HSE12s gives WMoSn (space group I4/mmm) a calculated bandgap energy of 0.0 eV.
HSE06 gives LiPtGa (space group P63/mmc) a calculated bandgap energy of 0.0 eV.
Experimentally, ZnGeP2 (I-42d) has a band gap of 2.0 eV (single crystal, absorption edge and electroreflectance). r²SCAN gives chalcopyrite zinc germanium phosphide a calculated bandgap energy of 1.4 eV.
In the lab, TiSi (Pnma) shows a band gap of 0 eV (metallic, no gap). HSE06 gives TiSi (space group P4/mmm) a calculated bandgap energy of 0.0 eV.
N12-SX gives Al5CoLa (space group No. 123) (at 3 GPa) a calculated bandgap energy of 0.0 eV.
HSE06 predicts that Ga4ScZr (space group No. 216) has a calculated bandgap energy of 0.0 eV.
GW (G0W0 from r2SCAN) predicts that SSe2TeZn4 (space group No. 8) has a calculated bandgap energy of 2.1 eV.
PBEsol gives Al4NPSb2 (space group No. 38) a calculated bandgap energy of 0.0 eV.
HSE06 gives Rb2KPdCl4F2 (space group C2/m) a calculated bandgap energy of 0.0 eV.
PBEsol gives In3Al2AsSb4 (space group R3m) (-1.5% biaxial strain in the (0001) plane, other dimensions held) a calculated bandgap energy of 0.0 eV.
HSEsol gives Au2InSb (space group No. 166) a calculated bandgap energy of 0.0 eV.
HSE06 predicts that C2TaTi (space group No. 99) has a calculated bandgap energy of 0.0 eV.
DD-PBE0 gives Ge6Si3Sn (space group No. 8) (at 4 GPa) a calculated bandgap energy of 0.6 eV.
As measured, unstrained PdSbSc (F-43m) has a band gap of 0.23 eV. mTASK gives half-Heusler PdSbSc (+0.5% biaxial strain in the (001) plane) a calculated bandgap energy of 0.4 eV.
vdW-DF-cx gives AuCuSc2 (space group No. 225) a calculated bandgap energy of 0.0 eV.
When Mg3NSb (Pm-3m) is measured, the smallest direct gap is 1.3 eV (film, 295 K, optical absorption onset). TASK gives antiperovskite Mg3NSb (+1.6% biaxial strain in the (001) plane) a calculated bandgap energy of 1.9 eV.